DFT results

Formula & Symmetry & Case & Theory & Remark & Result & lab value \\
\hline
NbFeSb & F-43m & -3% biaxial strain in the (001) plane & DFT (PBEsol) & - & calculated smallest valence-to-conduction band gap at the same k-point 1.197 eV & - \\
Cu2HgGeSTe2Se & Cm & on the lattice of Cu2HgSiSTe2Se & r2SCAN meta-GGA & - & average DOS within approximately ±0.2 eV of the Fermi level 0.057 states/eV per atom & - \\
Cs2NaYBr6 & Fm-3m & on the lattice of Cs2NaYCl6 & r2SCAN meta-GGA & - & mean distance to the closest neighbouring atom 2.897 Å; average distance from the Br site to its 2 nearest neighbors 2.684 Å & - \\
Mg$_{2}$CdS$_{3}$ & Cc & cell parameters taken from Mg$_{2}$ZnS$_{3}$ & HSE06 hybrid DFT & - & calculated smallest valence-to-conduction band gap at the same k-point 3.936 eV & - \\
ordered Ga$_{0.5}$Al$_{0.5}$P$_{0.25}$Sb$_{0.5}$As$_{0.25}$ & C2 & - & MS1 & - & volume per atom 25.3 A^3/atom & - \\
Nb$_{2}$S$_{5}$ & C2/c & - & MACE-MPA-0 (machine-learned potential) & without LO-TO splitting & highest phonon wavenumber at q = 0 (without LO–TO splitting) 359 cm-1 & - \\
LaPdP & I41md & - & BEEF-vdW & - & elastic constant C$_{33}$ 172.4 GPa; elastic constant C$_{44}$ 31.46 GPa; Hill-averaged Poisson ratio 0.332; v$_{L}$ (polycrystal) 4.595 km/s; transverse wave speed c$_{T}$ in a polycrystalline solid 2.302 km/s; Debye temperature from elastic constants 275.9 K & - \\
Cu$_{2}$CdIn$_{2}$Se$_{3}$S$_{2}$ & Cm & - & vdW-DF2 & - & volume per atom 27.0 A^3/atom & - \\
SrReF$_{6}$ & R$\bar{3}$ & - & DFT (PBEsol) & - & G$_{VRH}$ 7.99 GPa; polycrystalline Young's modulus (Hill) 16.21 GPa; elastic constant C$_{11}$ 16.41 GPa; elastic constant C$_{12}$ -6.93 GPa; elastic constant C$_{13}$ 4.68 GPa; elastic constant C$_{33}$ 19.95 GPa & - \\
Hf$_{6}$PtAl$_{2}$ & P$\bar{6}$2m & under 4 GPa pressure & r2SCAN meta-GGA & - & lattice constant a 7.846 Å; unit-cell parameter c 3.302 Å; density 12.46 g/cm3; mean distance to the closest neighbouring atom 2.806 Å; minimum distance from Pt to its nearest neighbors 2.677 Å; maximum distance from Pt to its first-shell neighbors 2.677 Å & Hf6PtAl2 (P-62m) at ambient pressure: a = 7.905, c = 3.344 Å (polycrystal, X-ray powder diffraction) \\
RuWP2 & P63/mmc & - & r2SCAN+rVV10 & - & calculated bandgap 0.00 eV & - \\
HfInS & P4/nmm & - & PET-OMAD-S (machine-learned potential) & - & formation energy -0.77 eV atom⁻¹ & - \\
W$_{5}$Pt & Cmmm & - & HISS & - & average DOS within approximately ±0.2 eV of the Fermi level 0.498 states/eV per atom & - \\
AgTi2ZrN & P4/mmm, tetragonal & [110] axis strained uniaxially by -1% & PBEsol+DMFT & - & maximum long-time d-shell magnetic moment in the paramagnetic phase 0.294 μB; largest instantaneous d-shell magnetic moment 1.613 μB; quasiparticle mass enhancement 1.317 & - \\
InAl$_{2}$P$_{3}$ & I$\bar{4}$m2 & - & r2SCAN meta-GGA & - & lattice constant a 3.966 Å; unit-cell parameter c 16.85 Å; density 3.280 g/cm3; mean distance to the closest neighbouring atom 2.404 Å; minimum distance from P to its nearest neighbors 2.377 Å; maximum distance from P to its first-shell neighbors 2.528 Å & - \\
GaB$_{3}$N$_{3}$As & P3m1 & - & HSE06 hybrid DFT & doubtful & calculated smallest valence-to-conduction band gap at the same k-point 0.520 eV & - \\
AgNi$_{2}$Au$_{2}$Sn & Imm2 & - & r2SCAN+rVV10 & - & formation energy 0.12 eV atom⁻¹ & - \\
V$_{2}$TaSn & Cmcm & - & HSE06 hybrid DFT & - & lowest optical-branch frequency at the BZ center (negative for an imaginary mode) 69.30 cm-1 & - \\
2H-barium nickel trioxide & - & -1.5% isotropic strain within the (10$\bar{1}$0) plane & optB86b-vdW & - & calculated smallest valence-to-conduction band gap at the same k-point 1.120 eV & - \\
Ni2VSi3 & P-4m2 & - & PET-OMat-S (machine-learned potential) & - & Γ-point frequency of the computational cell's topmost phonon branch 370.4 cm-1 & - \\
HfZrMo2Si2 & I4mm & - & PET-MAD-S 1.6 (machine-learned potential) & - & elastic constant C$_{44}$ 92.22 GPa; Hill-averaged Poisson ratio 0.328 & - \\
HfZr3STe7 & P3m1 & - & r2SCAN+rVV10 & - & lattice constant a 3.940 Å; unit-cell parameter c 26.67 Å; density 6.379 g/cm3; mean distance to the closest neighbouring atom 2.842 Å & - \\
ScV$_{3}$O$_{6}$ & R3 & - & r2SCAN meta-GGA & - & volume per atom 10.4 A^3/atom & - \\
ThCr2Si2-type LaCo$_{2}$P$_{2}$ & - & under 2 GPa pressure & MACE-MPA-0 (machine-learned potential) & without LO-TO splitting & highest phonon wavenumber at q = 0 (without LO–TO splitting) 354 cm-1 & LaCo2P2 (I4/mmm) at ambient pressure: highest zone-centre phonon 347.6 cm⁻¹ (single crystal, Raman) \\